PBE+D3(BJ) gives ordered Mg0.25Zn0.75O (P3m1) a V/N of 12.1 Å3/atom.
rSCAN predicts that PdB3P3 (Amm2) has a density of states within about 0.2 eV of the Fermi energy of 0.116 states/eV per atom.
r2SCAN predicts that SnLi2F6 (P-31m) has an electron band mass of 0.82 m₀.
r2SCAN gives ZrTiGe2 (Pmmn) (remark: doubtful: it includes the strain energy of another functional's geometry) a heat of formation of -0.56 eV per atom.
PBE gives Ti (Fm-3m) (-0.8% uniaxial strain along [110]) a V/N of 17.2 Å3/atom. Experimentally, unstrained Ti (P63/mmc) has a volume of 17.66 Å³/atom (diffraction).
PBE+D3(BJ) gives ordered GaSe0.5S0.5 (P3m1) (at a pressure of 4.5 GPa) a V/N of 20.7 Å3/atom.
optB88-vdW gives CuAg2Co (P2/m) ((010) biaxial strain, ε = -1.6%) a density of states within about 0.2 eV of the Fermi energy of 0.919 states/eV per atom, a Fermi velocity averaged over the Fermi surface of 2.862 10⁵ m/s, a spin polarisation near the Fermi level of -67.90 % and a highest spin magnetic moment among all atomic sites of 1.448 μ_B.
PBE+D3(BJ) predicts that MoW3S4Se4 (P-6m2) has a heat of formation of -0.75 eV per atom.
PBE predicts that high quartz (SiO2) has a total energy with respect to the P3221 structure of 3.41 meV/atom.
PBE+U gives Mg2CoV2O8 (Cmce) a lattice parameter along the a axis of 6.105 Å, a unit-cell edge length b of 11.60 Å and a c-axis length of 8.410 Å.
PET-OMat-S (machine-learned potential) predicts that ordered Si0.125Ge0.875 (Pmm2) has a V/N of 23.4 Å3/atom.
LDA gives SnHfCd2O6 (C2/m) a harmonic average of the effective mass of holes over crystal directions of 1.894 m₀, a Hill-averaged shear modulus G_H of 59.82 GPa, an aggregate Young's modulus Y (VRH) of 163.2 GPa, a ν_VRH of 0.364 and a polycrystalline P-wave velocity of 5.726 km s⁻¹.
r2SCAN gives Nb2TiHfN4 (P2/m) ((001) biaxial strain, ε = -0.75%) a density of states within about 0.2 eV of the Fermi energy of 0.393 states/eV per atom, an energy relative to the unstrained structure of 1.858 meV/atom and a ⟨σ_∥⟩ (tension positive) of -3.652 GPa.
PBEsol gives SnSi5Ge6 (P3m1) ((0001) biaxial strain, ε = +1.5%) a calculated band gap E_g of 0.00 eV.
r2SCAN gives WSi3C4 (P3m1) (under biaxial strain of +2.25% in the (0001) plane, other dimensions fixed) a density of states within about 0.4 eV of the Fermi energy of 0.179 states/eV per atom and a ⟨σ_∥⟩ (tension positive) of 11.71 GPa.
r2SCAN predicts that Ru3TiO8 (Immm) has a V/N of 10.5 Å3/atom.
PET-MAD-S 1.6 (machine-learned potential) gives In3Ga2AlP6 (P3m1) (remark: without LO-TO splitting) a highest-frequency Γ mode without LO–TO splitting of 447 cm^-1.
PBE gives hexagonal-diamond Ge a lowest ω_opt(Γ) (< 0 if imaginary) of 48.32 cm^-1.
r2SCAN predicts that Co3Ni2Si10 (C2/m) (-2% uniaxial strain along [001]) has a density of states within about 0.4 eV of the Fermi energy of 0.194 states/eV per atom, an energy relative to the unstrained structure of 5.095 meV/atom and a uniaxial stress σ (positive in tension) of -6.416 GPa.
PBE+D3(BJ) gives HfSnS4 (P3m1) a V/N of 22.2 Å3/atom.
MACE-MPA-0 (machine-learned potential) predicts that MnCd2SeTe2 (Imm2) (under biaxial strain of -3% in the (001) plane, other dimensions fixed) has an energy relative to the unstrained structure of 15.87 meV/atom and a ⟨σ_∥⟩ (tension positive) of -2.732 GPa.
PBEsol gives TiO2-II (-1% uniaxial strain parallel to [001]) a lattice parameter along the a axis of 4.557 Å, a unit-cell edge length b of 5.509 Å, a c-axis length of 4.830 Å, a density of 4.375 g cm⁻³, an average nearest-neighbor distance of 1.864 Å and a minimum first-shell coordination distance d_min of Ti of 1.864 Å. Measurements on TiO2 (Pbcn) find a = 4.531, b = 5.501, c = 4.906 Å (powder, on the paper's own axes). Measurements on unstrained TiO2 (TiO2 II (α-PbO2 type), Pbcn) find a density of 4.329 g/cm³.
LDA (VWN) gives rutile-type CaBr2 (remark: doubtful: it includes the strain energy of another functional's geometry) a total energy with respect to the Pnnm structure of 7.32 meV/atom.
rev-vdW-DF2 gives Sn3WSe3Te5 (P3m1) a density of states within about 0.4 eV of the Fermi energy of 0.531 states/eV per atom.
r²SCAN+rVV10+SOC gives GeBi2Sb2Te7 (P3m1) a V/N of 32.5 Å3/atom.
EAM (force field) gives Ta2W (Fmmm) a V/N of 17.2 Å3/atom.
PBEsol predicts that Li4GeO4 (P-1) ((001) biaxial strain, ε = +1%) has a longest Ge–neighbour distance in the first coordination sphere of 1.792 Å and a lattice strain perpendicular to the (001) planes of -0.595 %.
PET-MAD-S 1.6 (machine-learned potential) gives GeSi5 (I-4m2) ((110) biaxial strain, ε = -1%) (remark: without LO-TO splitting) a highest-frequency Γ mode without LO–TO splitting of 505 cm^-1.
r2SCAN predicts that GaFe4S8 (F-43m) (remark: not the ground state) has a net spin moment of 0.54 μB/atom.
LDA predicts that CoFeSi4 (R-3m) ((0001) biaxial strain, ε = -1.2%) has a calculated band gap E_g of 0.00 eV.
r²SCAN+rVV10 predicts that ReSnS4 (P2/m) has a density of 5.918 g cm⁻³, an average nearest-neighbor distance of 2.417 Å, a lattice parameter along the a axis of 5.546 Å, a unit-cell edge length b of 3.387 Å, a c-axis length of 6.479 Å and a lattice angle β of the conventional cell of 92.70 degrees.
PBE gives KTlI2 (P-3m1) a heat of formation of -1.17 eV per atom.